First-principles data

DFT (PBEsol) predicts that Li2RhAl (F-43m) has a lattice constant a of 5.9366 Å. Measurements on Li2RhAl (F-43m) find a = 6.011 Å (diffraction).
r2SCAN+rVV10 gives layered hexagonal (held flat) ZnO with Mg on 16.7% of the cation sites (clamped to the wurtzite phase's (0001) plane at -2% biaxial strain, one quasi-random Zn40Mg8O48 cell) (remark: not checked against measurements) a lattice constant a of 3.167 Å and a lattice constant c of 5.126 Å.
DFT (LDA) gives wurtzite AlN with 8.33% Mg and 8.33% Hf on the cation sublattice ((0001) film, in-plane biaxial strain -1%, a single quasi-random Al40Mg4Hf4N48 configuration) (remark: not checked against measurements) a lattice constant a of 3.123 Å and a lattice constant c of 5.002 Å.
DFT (PBEsol) predicts that N/F-substituted SrTiO3 in the perovskite structure (1 O-site N and 1 O-site F per 8 f.u.) (most stable configuration found, fully relaxed, P1 symmetry, pseudocubic a ≤ b ≤ c) (remark: not checked against measurements; its symmetry isn't settled) has a lattice constant a of 3.875 Å, a lattice constant b of 3.876 Å, a lattice constant c of 3.953 Å, a volume per formula unit of 59.37 Å³, a mean bond angle at the anions that join octahedra of 169.8 degrees and a largest deviation of a cell angle from 90° of 0.1 degrees.
DFT (PBEsol) gives a rutile cell of 8 TiO2 formula units with 2 Ti replaced with Al and 1 O atom removed (lowest arrangement found, (100) film at 0% biaxial strain, space group Cm, the ideal rutile cell's axes) (remark: not checked against measurements) a lattice constant a of 4.549 Å, a lattice constant b of 4.549 Å, a lattice constant c of 2.948 Å, a volume per formula unit of 30.48 Å³ and a largest deviation of a cell angle from 90° of 1.9 degrees.
r2SCAN+rVV10 predicts that w-Al0.574Mg0.213Zr0.213N with a 180° domain wall on (10-10) (zigzag inversion domain boundary (IDB*), single random configuration of 216 sites) has a lattice constant a (of a single domain) of 3.290 Å and a lattice constant c (of a single domain) of 5.029 Å.
r2SCAN+rVV10 gives polar orthorhombic (Pca21) ZrO2 with Sr on 3.12% of the cation sites and compensating vacancies on 1.56% of the O sites ((001) film, in-plane biaxial strain 0%, a single quasi-random Zr31SrO63 configuration) (remark: not checked against measurements) a lattice constant a of 5.281 Å, a lattice constant b of 5.066 Å and a lattice constant c of 5.106 Å.
r2SCAN+rVV10 gives sphalerite-type AlN with Mg and Si occupying 8.33% and 8.33% of the cation sublattice, respectively (relaxed lattice parameters and positions (zero stress), one Al40Mg4Si4N48 SQS, no configurational averaging) (remark: not checked against measurements) a lattice constant a of 4.372 Å.
r2SCAN+rVV10 predicts that Sr3Ti2O7:Pb (Ruddlesden-Popper structure, 4 Pb in place of Sr per 2 f.u.) (lowest arrangement found, stress-free, space group C2/m, the ideal Ruddlesden-Popper cell's axes a ≤ b) (remark: not checked against measurements; functionals give different space groups) has a lattice constant a of 3.886 Å, a lattice constant b of 4.046 Å, a lattice constant c of 20.395 Å, a volume per formula unit of 159.29 Å³, a mean bond angle at the anions that join octahedra of 172.5 degrees and a largest deviation of a cell angle from 90° of 6.5 degrees.
r2SCAN+rVV10 predicts that layered hexagonal phase of AlN containing zinc at 4.17% and titanium at 4.17% of the cation sites, constrained to stay flat (relaxed lattice parameters and positions (zero stress), one Al44Zn2Ti2N48 SQS, no configurational averaging) (remark: not checked against measurements) has a lattice constant a of 3.302 Å and a lattice constant c of 4.164 Å.
DFT (PBEsol) predicts that anatase TiO2 co-doped with 2 In on Ti and 2 Cl on O sites per 8 formula units (energetically most favorable arrangement found, no external stress, Cm space group, axes of the anatase parent cell with a ≤ b) (remark: not checked against measurements; the anatase cell is probably only metastable) has a lattice constant a of 3.701 Å, a lattice constant b of 4.899 Å, a lattice constant c of 9.397 Å, a volume per formula unit of 42.56 Å³ and a largest deviation of a cell angle from 90° of 1.9 degrees.
DFT (LDA) predicts that Lu-doped layered hexagonal Al0.83Sc0.17N (16.7% of cation sites, layers held flat) (relaxed lattice parameters and positions (zero stress), one Al32Sc8Lu8N48 SQS, no configurational averaging) (remark: not checked against measurements) has a lattice constant a of 3.434 Å and a lattice constant c of 4.313 Å.
r2SCAN+rVV10 predicts that rock salt AlN with Mg on 12.5% of the cation sites and Sn on 12.5% of the cation sites (stress-free, one quasi-random Al36Mg6Sn6N48 cell) (remark: not checked against measurements) has a lattice constant a of 4.151 Å.
DFT (r2SCAN) predicts that RuSi (Pm-3m) has a lattice constant a of 2.913 Å. In experiments on it, a = 2.9 Å (α, CsCl type).
DFT (r2SCAN) predicts that wurtzite AlN with 16.7% Ga and 16.7% Lu on the cation sublattice (relaxed lattice parameters and positions (zero stress), one Al32Ga8Lu8N48 SQS, no configurational averaging) (remark: not checked against measurements) has a lattice constant a of 3.223 Å and a lattice constant c of 5.100 Å.
DFT (PBEsol) predicts that the Li-Rh compound LiRh3 (Imm2) (setting with a shortest and b longest) has a lattice constant a of 2.640 Å, a lattice constant b of 8.538 Å and a lattice constant c of 4.625 Å.